Calculated properties

Task: estimate the r2SCAN meta-GGA result for rhombohedral ordered Mg0.2Zn0.8S in R3m, No. 160 (ε_biax = +3% in the (0001) plane, all other strains zero).
Answer: minimum optical phonon frequency ω_min at the Γ point (imaginary modes negative) 46.97 cm^-1, average high-frequency dielectric constant 5.060 and direction-averaged n(0) 2.249

Task: estimate the SevenNet-l3i5 (machine-learned potential) result for tetragonal GeLuNbO8Si in I-4m2, No. 119.
Answer: minimum optical phonon frequency ω_min at the Γ point (imaginary modes negative) 112.0 cm^-1

Q: What does HSE06@PBE give for tetragonal ordered Ge0.5Si0.5C in P-4m2, No. 115 (biaxial ε_∥ = -0.75%, (001) plane)?
A: The calculated smallest valence-to-conduction band gap at the same k-point is 2.700 eV.

Task: estimate the r2SCAN meta-GGA result for a freestanding sheet of ordered MgBr1.5Cl0.5.
Answer: lattice parameter a 3.763 Å, lattice constant b 6.464 Å, mean nearest-neighbour distance 2.589 Å and thickness d from the bottommost to the topmost atom 3.865 Å

Task: estimate the SevenNet-l3i5 (machine-learned potential) result for monoclinic GePdRu3Si3 in Pm, No. 6 (remark: without LO-TO splitting).
Answer: highest Γ-point phonon frequency 396 cm^-1

Q: What does MS2 give for hexagonal BFeTa in P-62m, No. 189 (remark: doubtful: it includes the strain energy of another functional's geometry)?
A: The ΔH_f is -0.55 eV per atom.

Task: estimate the GGA-PBEsol result for tetragonal NbO6Pb2Ti in P4/mmm, No. 123 (biaxial ε_∥ = +3.6%, (110) plane).
Answer: strain energy 27.87 meV per atom and mean in-plane stress (negative in compression) 9.708 GPa

Task: estimate the HSE06 hybrid DFT result for a freestanding sheet of AsBiSeTe2 (lattice parameters set to BiSbSeTe2 values).
Answer: calculated smallest valence-to-conduction band gap at the same k-point 1.317 eV

Experiment gives InP (F-43m) a volume of 25.41 Å³/atom (diffraction).
Q: What does r2SCAN meta-GGA give for WZ indium phosphide?
A: The atomic volume is 25.7 A^3/atom.

Task: estimate the MACE-MPA-0 (machine-learned potential) result for orthorhombic Cr2Mo5 in Fmmm, No. 69.
Answer: atomic volume 14.7 A^3/atom

Task: estimate the vdW-DF-C09 result for calcite-type vanadium borate (non-spin-polarized).
Answer: calculated E_g 0.00 eV

Task: estimate the DFT-LDA result for Mg2Sr Laves phase (lattice parameters set to BaMg2 values).
Answer: minimum optical phonon frequency ω_min at the Γ point (imaginary modes negative) 58.93 cm^-1

Experiment gives CuO2Sc (R-3m) at ambient pressure a volume of 12.75 Å³/atom (diffraction).
Task: estimate the r2SCAN meta-GGA result for delafossite CuO2Sc in R-3m, No. 166 (pressurized to 6 GPa).
Answer: atomic volume 12.3 A^3/atom

Q: What does r2SCAN meta-GGA give for rhombohedral MgO5Sn4 in R3m, No. 160?
A: The harmonic average of the effective mass of holes over crystal directions is 3.543 m₀.

In experiments on In2Si2O7 (C2/m), the density is 5112 kg/m³ and a = 6.626, b = 8.604, c = 4.707 Å (single crystal, 300 K, single-crystal X-ray diffraction, on the paper's own axes).
Task: estimate the GGA-PBE result for In2Si2O7 in C2/m.
Answer: volumetric mass density 4.835 g/cm3, mean nearest-neighbour distance 1.733 Å, lattice parameter a 6.720 Å, lattice constant b 8.753 Å, unit-cell edge length c 4.765 Å and angle β between the conventional lattice vectors a and c 102.9 °

Task: estimate the r2SCAN+rVV10 result for NiO8ICl in R3.
Answer: atomic volume 13.7 A^3/atom

Q: What does r2SCAN meta-GGA give for cubic AuBiInPd in F-43m, No. 216?
A: The ΔH_f is 0.13 eV per atom.

Q: What does r2SCAN meta-GGA give for orthorhombic Cd2PbSeTe2 in Imm2, No. 44?
A: The harmonic average of the effective mass of holes over crystal directions is 0.688 m₀.

Q: What does revPBE give for CuPt-ordered In0.5Ga0.5Sb?
A: The atomic volume is 34.0 A^3/atom.

Task: estimate the GGA-PBEsol result for CaMgGe in F-43m (-2% biaxial strain in the (111) plane).
Answer: strain energy 5.866 meV per atom and mean in-plane stress (negative in compression) -1.827 GPa

Q: What does PBE+D3(BJ) give for a freestanding sheet of SSb2SeTe (+4.5% in-plane biaxial strain) (remark: doubtful)?
A: The electron affinity (EA) is 4.57 eV.

Task: estimate the GGA-PBEsol result for monoclinic As3Cr2Hg4I3 in Pm, No. 6 (ferromagnetic).
Answer: D(E) averaged from about 0.4 eV below to about 0.4 eV above E_F 0.242 states/eV per atom, spin polarisation near the Fermi level 69.80 % and maximum spin magnetic moment on a single atom 3.774 μB

Q: What does MACE-MPA-0 (machine-learned potential) give for tetragonal HgMg2O4Zn in P4mm, No. 99 (P4mm ordered phase, 57% dissimilar pairs)?
A: The atomic volume is 11.9 A^3/atom.

Q: What does GFN1-xTB (tight binding) give for tetragonal ordered Ge0.2Si0.8C in I-4m2, No. 119 (lattice parameters set to PbSi4C5 values)?
A: The isotropic shear modulus μ (Hill approximation) is 122.3 GPa, the VRH Young's modulus is 287.4 GPa, the single-crystal elastic constant C11 is 330.3 GPa, the single-crystal elastic constant C12 is 24.94 GPa and the single-crystal elastic constant C13 is 84.86 GPa.